{"compound": "BiScSe", "space_group": "P4/nmm", "system": "(001) surface", "method": "DFT-r2SCAN", "surface energy σ [J/m^2]": 0.34}
{"compound": "Ba2Cu2ThS5", "space_group": "C2/m", "system": "(10-1) surface", "method": "r2SCAN+rVV10", "VBM depth below vacuum [eV]": 4.97}
{"compound": "nickel(II) tungstate", "space_group": "P2/c", "method": "r2SCANh", "theoretical smallest direct gap [eV]": 3.68, "density [g/cm3]": 8.02, "decomposition energy ΔEd (compound minus competing phases) [meV per atom]": -66, "measured": "NiWO4 (P2/c): smallest direct gap = 3.0 eV (nanostructure, UV-Vis-NIR absorbance)"}
{"compound": "Ti6N5", "space_group": "C2/m", "method": "linear response in r2SCAN", "electron-phonon coupling constant": 0.50}